| Formula | Space group | Case | Method | Remark | Result | observed |
|---|---|---|---|---|---|---|
| orthorhombic Sr2Cu2IrO5 | No. 64 | - | DFT-r2SCAN | - | magnetic moment 0.05 μ_B/atom | - |
| monoclinic CaAlO(AsO4) | No. 15 | - | DFT-HSE06 | - | calculated minimum vertical gap between the valence and conduction bands 5.03 eV | - |
| Ba3BiSnO4 | P4/nmm | - | DFT-r2SCAN | - | V/N 21.7 A^3/atom | - |
| Fe2CrVO6 | R3 | start: HSE06 | DFT (HSE06) | - | HSE06 generalized Kohn–Sham gap underlying the G₀W₀ calculation 2.01 eV | - |
| monoclinic SbICl6 | No. 12 | - | optB86b-vdW | - | calculated band gap E_g 0.59 eV | - |
| tetragonal BeGa2S4(102) | No. 82 | - | DFT-r2SCAN | - | γ_surf 0.68 J/m^2 | - |
| tetragonal Nb5GaSb2 | No. 140 | - | DFT-r2SCAN | the crystal is unstable | energy release (−ΔE) on reactive uptake of H2 0.56 eV per molecule | - |
| trigonal PtHfTeSe6 | No. 164 | - | r²SCAN+rVV10 | - | magnetic moment 0.00 μ_B/atom | - |
| trigonal Sc5C2 | No. 164 | - | DFT-r2SCAN | - | V/N 18.8 A^3/atom | - |
| triclinic K3Mn5Al2TiO16 | No. 1 | - | r²SCAN+rVV10 | - | V/N 13.3 A^3/atom | - |
| orthorhombic Ta2V | No. 65 | - | r²SCAN+rVV10 | the magnetic order is undecided | magnetic moment 0.00 μ_B/atom | - |
| orthorhombic Fe2N (diiron nitride) | No. 60 | - | DFT-PBEsol | - | magnetic moment 0.00 μ_B/atom | saturation moment per atom = 0.033 μB (ζ, 0 K) |
| hexagonal Cu2FeSc4AlO10 | No. 187 | - | r²SCAN+U | - | stabilisation energy of spiral magnetic order with respect to the lowest-energy collinear order 15.7 meV per magnetic atom; twist rate of the spin spiral 739 ° per nm; spin-spiral period 5 Å; deviation from collinearity of the nearest mutually rotated spins in the spin spiral 60 degrees | - |
| triclinic ScPS4 (scandium thiophosphate) | No. 2 | - | r²SCAN+rVV10 | - | K_0 18 GPa | - |
| orthorhombic Li2Co2Rh2Ga5 | No. 63 | - | DFT-r2SCAN | - | ρ 7.94 g cm⁻³; energy relative to the most stable decomposition products 22 meV/atom; cohesive energy of the solid 3.86 eV per atom; DOS at E_F 0.50 per eV per atom | - |
| SrCu2S2 | I41/amd | - | AFQMC on cohesion (against r²SCAN) | - | AFQMC correction to the cohesive energy -0.07 eV per atom | - |
| tetragonal Heusler Pt2MnGa | - | - | DFT-r2SCAN | - | largest local moment 3.99 Bohr magnetons; magnetization 0.87 T; absolute DOS spin polarization at E_F 18 %; lowest energy among non-FM spin configurations, referenced to FM 51 meV per magnetic atom | - |
| monoclinic TiTa2O7 | No. 12 | - | r²SCANh | - | calculated band gap E_g 2.87 eV | - |
| tetragonal W2B (ditungsten boride) | No. 140 | - | DFT-r2SCAN | - | V/N 12.3 A^3/atom | volume = 12.26 Å³/atom (diffraction) |
| ScMoSbO6 | P21 | - | r²SCAN+rVV10 | the magnetic order is undecided | largest local moment 0.08 Bohr magnetons; magnetization 0.00 T; absolute DOS spin polarization at E_F 3 %; lowest energy among non-FM spin configurations, referenced to FM 0.0 meV per magnetic atom | - |
| triclinic CsAuI4O12 | No. 2 | - | r²SCANh | - | calculated minimum vertical gap between the valence and conduction bands 3.26 eV; calculated band gap with SOC 3.23 eV; ρ 5.52 g cm⁻³; energy relative to the most stable decomposition products -18 meV/atom | CsAuI4O12 (C2): band gap = 2.6 eV |
| Cu2ZrGeO6 | P2/c | - | DFT-r2SCAN | - | V/N 10.9 A^3/atom | - |
| NbFeC | P4/nmm | - | DFT-r2SCAN | - | largest local moment 2.67 Bohr magnetons; magnetization 0.00 T; absolute DOS spin polarization at E_F 0.00 %; lowest energy among non-FM spin configurations, referenced to FM -5 meV per magnetic atom | - |
| monoclinic Fr3KPt2BiSb3 | No. 11 | - | r²SCAN+rVV10 | - | enthalpy of formation -0.54 eV per atom | - |